DFT results

Crystal  Space group  Case  Functional  Remark  Result  measured
Hf5NbC3N3  P3m1  under biaxial strain of +1% in the (0001) plane  GGA-PBE  -  DOS within ~0.4 eV of EF 0.260 states/eV per atom; E(ε) − E(0) 3.648 meV atom⁻¹; average in-plane stress (tensile positive) 5.090 GPa  -
WO3  Cmcm  -  r2SCAN+D3(BJ)  -  mean atomic volume 15.9 Å³/atom  WO3 (P21/c): volume 13.24 Å³/atom (diffraction)
AgAuS  Cmcm  under biaxial strain of -0.75% in the (001) plane  PBE0@PBE  -  calculated direct gap Eg,dir 1.823 eV  -
CdCl2  -  sheet  PW91  -  ionisation energy 8.10 eV  -
Ba2ZrHfO6  P4/mmm  -  GGA-PBE  -  calculated density 7.091 g/cc; average nearest-neighbor distance 2.280 Å; lattice constant a 4.217 Å; lattice constant c 8.434 Å; Ba-site bond length averaged over the 12 nearest neighbours 2.982 Å  -
Ba3ZrTi2O9  Cmmm  under uniaxial strain of +0.8% in the [100] direction  GGA-PBE  -  harmonic average of the effective mass of holes over crystal directions 1.317 m_0; E(ε) − E(0) 0.620 meV atom⁻¹; applied uniaxial stress (σ > 0 for tension) 1.985 GPa  -
EuCd2Sb2  P-3m1  at a pressure of 6 GPa  RPBE  -  max. atomic spin moment ms 7.009 μ_B  -
In2AlAs2Sb  P3m1  -2.4% (0001) biaxial strain, out-of-plane dimension fixed  r²SCAN  -  lowest optical phonon frequency at Γ (imaginary shown as negative) 31.74 cm-1  -
NbW2ReS8  P3m1  -  PBE+D3(BJ)  -  calculated band gap 0.00 eV  -
GeGa2Te4  R-3m  +0.8% biaxial strain in the (0001) plane  LDA  -  DOS within ~0.2 eV of EF 0.387 states/eV per atom; average in-plane stress (tensile positive) 0.679 GPa  -
CaZrO2I2  P4mm  at 1 GPa  PBE+D3(BJ)  doubtful  harmonic average of the effective mass of holes over crystal directions 0.691 m_0  -
chalcopyrite ZnSiAs2  I-42d  -3% (001) biaxial strain, out-of-plane dimension fixed  GGA-PBEsol  doubtful  ⟨ε∞⟩ 12.53; long-wavelength refractive index n∞ averaged over polarisation directions 3.539  unstrained ZnSiAs2 (I-42d): electronic permittivity 10.475 (along c); unstrained ZnSiAs2 (chalcopyrite, I-42d): refractive index 3.19 (at 10600 nm)
K2LuCuI6  Fm-3m  -  GGA-PBEsol  -  lowest optical phonon frequency at Γ (imaginary shown as negative) -34.47 cm-1  -
Sr2SnS4  Ama2  under biaxial strain of +2.4% in the (010) plane  mBJ  -  harmonic average of the effective mass of holes over crystal directions 1.125 m_0  -
Ti2IrNiSi2  Pmn21  under biaxial strain of +1.5% in the (100) plane  LDA  -  calculated band gap 0.00 eV  -
Mn3PtZn4  Cmmm  ferromagnetic  GGA-PBEsol  -  mean atomic volume 13.2 Å³/atom  -